Calculated properties

Y2BiO2 in I4/mmm, +2.4% biaxial strain in the (100) plane / r2SCAN+SOC / cell volume per atom 20.6 Å3/atom
SnPbGe4S2Te4 in Cm, +1.5% biaxial strain in the (001) plane / DFT (r2SCAN) / cell volume per atom 28.2 Å3/atom
LiKMoSe4 in I-4 / r2SCAN+rVV10 / cell volume per atom 36.2 Å3/atom
ordered Ga0.75Al0.25Sb in P-43m, at 4 GPa / DFT (r2SCAN) / cell volume per atom 27.2 Å3/atom
Sn2Ge2STe3 in Pm / r2SCAN+rVV10 / cell volume per atom 28.7 Å3/atom
B5N4P in I-4 / DFT-PBEsol / cell volume per atom 6.9 Å3/atom
CTe2 in R-3c / rVV10 / cell volume per atom 33.4 Å3/atom
Y-Ru-Zn compound Y2Ru2Zn in Immm / WC / cell volume per atom 19.4 Å3/atom
CsZn4BiAs2 in P4/mmm, at 2 GPa / HISS+SOC / cell volume per atom 24.1 Å3/atom
bct Si in I4/mmm, at 6 GPa / DFT-PBEsol / cell volume per atom 19.9 Å3/atom; vs measured: Si (Fd-3m) at ambient pressure: volume 20.02 Å³/atom (298 K, diffraction)
B11 TiAg, +2.4% uniaxial strain along [110] / optB88-vdW / cell volume per atom 17.3 Å3/atom; vs measured: unstrained TiAg (P4/mmm): volume 17.17 Å³/atom (diffraction)
MgAu2SiSe4 in I-42m / HISS+SOC / cell volume per atom 24.4 Å3/atom
AlB2-type ZrB2 in P6/mmm / PET-MAD-S 1.6 (machine-learned potential) / cell volume per atom 10.3 Å3/atom; vs measured: volume 10.18 Å³/atom (diffraction)
barium yttrium fluoride BaYF5 in P4/mmm, -0.75% biaxial strain in the (001) plane / DFT-PBEsol / cell volume per atom 13.7 Å3/atom
cesium thallium hafnium fluoride CsTlHfF6 in P312 / vdW-DF3-opt2 / cell volume per atom 22.7 Å3/atom
Sm2Rh6BC in Fm-3m / PET-OMat-S (machine-learned potential) / cell volume per atom 15.0 Å3/atom